Computed values

1. Ba2HfO4 (space group I4/mmm, No. 139): GGA-PBE static dielectric constant κ 30.3
2. Lu2GaAlO6 (space group R3): GGA-PBE average volume per atom 11.6 Å^3/atom
3. ordered AlSb0.25As0.75 (space group P-43m, No. 215): GGA-PBEsol average volume per atom 24.7 Å^3/atom
4. AgInB2C2 (space group P-3m1, No. 164): PET-OMat-S (machine-learned potential) (remark: without LO-TO splitting) highest optical phonon frequency at Γ 981 cm⁻¹
5. lithium vanadium disulfide (space group C2/m, No. 12): PET-OMat-S (machine-learned potential) average volume per atom 14.8 Å^3/atom [experimental value: LiVS2 (P-3m1): volume = 15.19 Å³/atom (diffraction)]
6. alpha-lead dioxide (space group Pbcn, No. 60), -1% biaxial strain in the (100) plane: GGA-PBEsol lattice parameter along the a axis 5.127 angstrom, b-axis lattice constant 5.870 angstrom, lattice constant c 5.426 angstrom, mass density 9.731 g cm⁻³, mean nearest-neighbor separation 2.140 angstrom, minimum distance from Pb to its nearest neighbors 2.140 angstrom [experimental value: PbO2 (Pbcn): a = 4.947, b = 5.951, c = 5.497 Å (diffraction, on the paper's own axes); unstrained PbO2 (α, columbite, Pbcn): density = 9.8 g/cm³ (X-ray density)]
7. Ru3Ga4 (space group C2/m), +0.5% biaxial strain in the (100) plane: r²SCAN density of states within about 0.2 eV of the Fermi energy 0.701 states/eV per atom
8. aluminum antimonide, on the lattice of GaSb: GGA-PBE (remark: without LO-TO splitting) highest optical phonon frequency at Γ 306 cm⁻¹ [experimental value: unstrained AlSb (F-43m): highest zone-centre phonon = 319 cm⁻¹ (infrared reststrahlen reflectivity)]
9. Ag2AlGaS4 (space group I-4, No. 82): LDA θD from the mean sound velocity 275.7 K
10. Li2BaSi4 (space group Ima2): PET-OMat-S (machine-learned potential) (remark: without LO-TO splitting) highest optical phonon frequency at Γ 488 cm⁻¹
11. cubic lead titanate: WC mh* (harmonic average over directions) 0.423 m₀
12. lithium bismuthide (space group P6_3/mmc, No. 194): r²SCAN (remark: doubtful: the average over energy may be far from the value at the Fermi level itself, and can even change the other way) density of states within about 0.2 eV of the Fermi energy 0.125 states/eV per atom
13. low quartz (silica), +1% biaxial strain in the (0001) plane: non-SCC DFTB (tight binding) average volume per atom 12.5 Å^3/atom [experimental value: unstrained SiO2 (P3121): volume = 12.58 Å³/atom (diffraction)]
14. TiV4Si3 (space group I4/mcm, No. 140), +2.4% biaxial strain in the (001) plane, other dimensions held: GGA-PBE (remark: doubtful: the average over energy may be far from the value at the Fermi level itself, and can even change the other way) density of states within about 0.4 eV of the Fermi energy 0.876 states/eV per atom
15. GaAl2N3 (space group Cmc2_1, No. 36), -2.4% biaxial strain in the (001) plane: PBEsol+D3(BJ) computed Eg (direct) 3.579 eV [experimental value: GaAl2N3 (alloy, P63mc): band gap = 4.87 eV (film, optical transmittance and reflectance)]
16. CdGe2CuO4 (space group P4mm, No. 99), at 1 GPa: LDA computed VBM–CBM gap 0.00 eV
17. MgZnSn2O6 (space group R3, No. 146), on the lattice of MgZnGe2O6: HSE06@PBE computed VBM–CBM gap 4.98 eV
18. B2 nitinol: GGA-PBE mass density 6.492 g cm⁻³, mean nearest-neighbor separation 2.606 angstrom, lattice parameter along the a axis 3.009 angstrom, average of the 8 shortest interatomic distances from the Ni site 2.606 angstrom [experimental value: density = 6.45 g/cm³ (austenite), a = 3.013 Å (CsCl type (B2))]
19. titanium orthosilicate (space group Cmmm, No. 65): PW91+U min. optical phonon freq. at Γ (imag. as negative) 168.1 cm⁻¹, ε∞ (isotropic average) 5.215
20. Pb4SSeTe2 (space group R3m, No. 160), +1% biaxial strain in the (0001) plane: GFN1-xTB (tight binding) ΔE vs. the undeformed cell 1.261 meV atom⁻¹, mean in-plane stress σ∥ (positive = tensile) 0.770 GPa
21. WMo2VTe8 (space group Pm, No. 6): r²SCAN+D3(BJ) E_form -0.26 eV per atom
22. GeS, sheet, -0.8% uniaxial strain in its plane, at right angles to a shortest lattice vector: LDA electron effective mass 0.17 m₀
23. HfZrO4 (space group Pmmn), +1.6% uniaxial strain along [100]: GGA-PBEsol longest center-to-vertex distance in the Zr coordination polyhedron 2.088 angstrom, average Poisson strain -0.521 %
24. tetragonal barium titanate, +1.5% biaxial strain in the (100) plane: SevenNet-0 (machine-learned potential) (remark: without LO-TO splitting) highest optical phonon frequency at Γ 623 cm⁻¹ [experimental value: unstrained BaTiO3 (P4mm): highest zone-centre phonon = 515 cm⁻¹ (single crystal, Raman)]
25. SnSi2 (space group I-4m2, No. 119): LDA average volume per atom 23.6 Å^3/atom
26. TaCrAlC (space group P-3m1), at 15 GPa: r²SCAN density of states within about 0.2 eV of the Fermi energy 0.337 states/eV per atom
27. BaAl2TiO6 (space group R32, No. 155): SevenNet-l3i5 (machine-learned potential) min. optical phonon freq. at Γ (imag. as negative) -305.1 cm⁻¹
28. CuFeC2O6 (space group R-3, No. 148), on the lattice of MnFeC2O6: GGA-PBE mean nearest-neighbor separation 1.476 angstrom, average of the 6 shortest interatomic distances from the Cu site 2.264 angstrom
29. Li2NbBiSe6 (space group R-3, No. 148): WC density of states within about 0.2 eV of the Fermi energy 0.645 states/eV per atom
30. wurtzite gallium arsenide (space group P6_3mc, No. 186), at 2 GPa: LAK computed Eg (direct) 1.244 eV [experimental value: GaAs (F-43m) at ambient pressure: band gap = 1.43 eV (bulk)]
31. GaAlBP3 (space group P3m1, No. 156): GGA-PBE average volume per atom 17.7 Å^3/atom
32. PtPdAuIn (space group Pmm2), -1% biaxial strain in the (001) plane: GGA-PBE density of states within about 0.2 eV of the Fermi energy 0.281 states/eV per atom, avg. Fermi velocity vF 8.480 10⁵ m/s, ΔE vs. the undeformed cell 2.101 meV atom⁻¹, mean in-plane stress σ∥ (positive = tensile) -1.970 GPa